Al2GaInP4 (Cm)
functional: MACE-MPA-0 (machine-learned potential)
volume: 22.2 Å³/atom

CaSi2 (Fddd)
functional: PBEsol
volume: 20.2 Å³/atom
experiment: CaSi2 (P-3m1): volume = 22.25 Å³/atom (diffraction)

ordered GaTe0.5Se0.5 (R3m)
functional: LDA
volume: 26.5 Å³/atom

SnHfO4 (Cmmm)
functional: CHGNet 0.3.0 (machine-learned potential)
volume: 12.7 Å³/atom

Mo
functional: MEAM (force field)
volume: 15.6 Å³/atom
experiment: volume = 15.58 Å³/atom (diffraction)

Mo2P2O (R-3m)
functional: LDA
volume: 17.3 Å³/atom

Cu2Ag2Rh3Co (P1)
functional: PBEsol
volume: 13.5 Å³/atom

Si5C3 (P-43m)
functional: non-SCC DFTB+LJ (tight binding)
volume: 16.1 Å³/atom

NiAs-type SnIr (P63/mmc)
functional: PET-OMat-S (machine-learned potential)
volume: 19.9 Å³/atom
experiment: volume = 19.05 Å³/atom (diffraction)

SnGeSi (Imm2)
functional: PET-OMat-S (machine-learned potential)
volume: 26.4 Å³/atom

Al2O3 (R3m)
functional: MACE-MPA-0+D3(BJ) (machine-learned potential)
volume: 9.1 Å³/atom
experiment: Al2O3 (R-3c): volume = 8.49 Å³/atom (298 K, diffraction)

chalcopyrite-type ZnGeP2
functional: LDA
volume: 19.2 Å³/atom
experiment: volume = 20.05 Å³/atom (diffraction)